DFT results

As measured, unstrained Cu (Fm-3m) has a band gap of 0 eV (a metal, no gap). When Cu (Fm-3m) (uniaxial ε_[110] = +2%, ε_⊥ = 0) is calculated with r2SCAN, the calculated band gap is 0.00 eV.
We ran mBJ on ScBiO4 (Cmmm) and found that its calculated band gap is 1.59 eV.